formula, symmetry, case, method, remark, result, measured
vacancy-ordered double perovskite PtCs2I6, -, -, r²SCAN, -, a-axis length 11.57 Å, a = 11.158 Å (diffraction)
NbZrO4, "P-4m2, no. 115", "neutral oxygen vacancy defect (next to 2 Nb), simulation box of 24 atoms", PBE, -, density of states within about 0.4 eV of the Fermi energy 0.345 states/eV per atom, -
rhombohedral perovskite GaLaO3, -, -, PBE0, -, computed bandgap 5.80 eV, "GaLaO3 (orthorhombic perovskite, Pnma): band gap 4.4 eV"
WTi3Si8, "C2, no. 5", "neutral titanium vacancy defect (site 2 of 2), simulation box of 36 atoms", r2SCAN+D3(BJ), -, density of states within about 0.4 eV of the Fermi energy 0.315 states/eV per atom, -
Cr2S3, "R-3, no. 148", "neutral chromium interstitial, simulation box of 30 atoms", r2SCAN+rVV10, -, net spin magnetization integrated over the cell 3.903 μ_B; max. atomic spin moment ms 2.788 μ_B, -
GaIn2As2Sb, "P3m1, no. 156", "neutral arsenic-on-antimony antisite, simulation box of 24 atoms", LAK, -, density of states within about 0.4 eV of the Fermi energy 0.033 states/eV per atom, -
NaAuPb, Fmmm, "(110) surface, 7.3 Å film", optB88-vdW, -, work function φ 3.60 eV, -
Ge2Si(001), "Cmcm, no. 63", "d_slab = 6.6 Å, hydrogen termination", HSE06@PBE, -, valence band maximum below the vacuum level 4.89 eV, -
ZrTiN2, C2/m, "(010) surface, 4.7 Å film", PBEsol, -, ⟨dNN⟩ 2.101 Å; extent of the slab's atomic coordinates along the surface normal 3.019 Å; shortest interatomic distance d_min 2.023 Å, -
orthorhombic CrB, -, "tungsten-on-chromium substitution, substituted fraction x = 1/12", revTPSS, -, density of states within about 0.4 eV of the Fermi energy 0.665 states/eV per atom, -
In3Al5P4As4, "P1, no. 1", -, SCAN, doubtful: it includes the strain energy of another functional's geometry, ΔHf -0.54 eV atom⁻¹, -
Ga2Sc2Mg(100), "P4/mbm, no. 127", thickness t = 14.5 Å, PBEsol, -, density of states within about 0.2 eV of the Fermi energy 0.810 states/eV per atom, -
ZrHfS4, "C2/m, no. 12", "isolated sheet, 1-layer", PBE+D3(BJ), -, valence band maximum below the vacuum level 6.36 eV, -
In2Au4Rb, "I4/mcm, no. 140", "neutral gold-on-indium antisite, simulation box of 28 atoms", r2SCAN+D4, -, density of states within about 0.4 eV of the Fermi energy 0.288 states/eV per atom, -
W3TaSe8, "Pmm2, no. 25", "neutral tantalum-on-tungsten antisite (site 1 of 3), 24-atom supercell, referenced to the pure elements", PBEsol, doubtful: it includes the strain energy of another functional's geometry, formation energy E_f -0.75 eV, -
TiZrO4, "Pmc2_1, no. 26", "neutral oxygen vacancy defect (next to 1 Ti and 2 Zr), simulation box of 24 atoms", PBEsol, -, computed widest band gap in the vicinity of the Fermi level 2.195 eV; computed HOMO-LUMO gap 0.482 eV, "undoped TiZrO4 (alloy, Pbcn): band gap 3.65 eV (diffuse reflectance at room temperature)"
BeMgO2(11-20), "P3m1, no. 156", thickness t = 13.5 Å, PBEsol, -, valence band maximum below the vacuum level 5.20 eV, -
Cd2HgSeTe2, P3m1, "(11-20) surface, 9.0 Å film", r²SCAN, -, ⟨dNN⟩ 2.698 Å; extent of the slab's atomic coordinates along the surface normal 7.562 Å; shortest interatomic distance d_min 2.589 Å, -
Pd6GeSi2, "P-62m, no. 189", -, r²SCAN, -, a-axis length 6.546 Å; c 3.519 Å; theoretical density 9.756 g/cm3; ⟨dNN⟩ 2.477 Å; shortest interatomic distance d_min 2.403 Å, -
rutile WO2(110), "P4_2/mnm, no. 136", thickness t = 3.5 Å, PBEsol, -, work function φ 5.67 eV, WO2 (P21/c): work function 4.95 eV
Ga2PSb(11-20), "R3m, no. 160", thickness t = 4.1 Å, PBE, -, surface formation energy 0.35 J/m2, -
Ga2AsSb, P3m1, "neutral Cu interstitial, 36-atom cell, from the pure elements", optB88-vdW, doubtful: it includes the strain energy of another functional's geometry, formation energy E_f 1.76 eV, -
HgZnCd2Te4, "Cm, no. 8", -, PBEsol, -, theoretical density 6.381 g/cm3; ⟨dNN⟩ 2.721 Å; a-axis length 14.97 Å; unit-cell parameter b 4.513 Å; c 7.829 Å; lattice parameter β (conventional cell) 99.93 degrees, -
Ba3Al2Si2, -, "(010) film, about 10 Å thick, with Ca for the outermost Ba", r²SCAN, -, work function φ 2.83 eV, -
ZrMoS4, P-6m2, "neutral Zr-on-Mo antisite, 24-atom cell", r2SCAN+rVV10, "doubtful: the average over energy may be far from the value at the Fermi level itself, and can even change the other way", density of states within about 0.4 eV of the Fermi energy 0.291 states/eV per atom, -
Sc2LuN3(010), "Immm, no. 71", thickness t = 9.2 Å, PBE, doubtful: the gap is so narrow that the bands may be crossed or inverted, computed bandgap 0.14 eV, -
Ge2SeS3, "C2, no. 5", -, PBEsol, -, mean interatomic distance between selenium and its 2 nearest neighbouring atoms 2.364 Å; mean interatomic distance between sulfur and its 2 nearest neighbouring atoms 2.234 Å, -
In2NP, P3m1, "(11-20) surface, 7.6 Å film", PBEsol, -, ⟨dNN⟩ 2.207 Å; extent of the slab's atomic coordinates along the surface normal 6.901 Å; shortest interatomic distance d_min 2.066 Å, -
SnTiS4, -, isolated sheet, PBEsol, doubtful: the gap is so narrow that the bands may be crossed or inverted, computed bandgap 0.03 eV, -
Cu2CaSrSb2(11-20), "P-3m1, no. 164", thickness t = 9.0 Å, PBE, -, valence band maximum below the vacuum level 3.36 eV, -
alpha-SnO, "P4/nmm, no. 129", "isolated sheet, 3-layer slab", optB88-vdW, -, conduction band minimum below the vacuum level 3.42 eV, "SnO (P4/nmm): electron affinity 3.8 eV (printed film about 4 nm thick, UPS)"
GaBNP, R3m, "(11-20) surface, 8.0 Å film", PBE, -, valence band maximum below the vacuum level 5.18 eV, -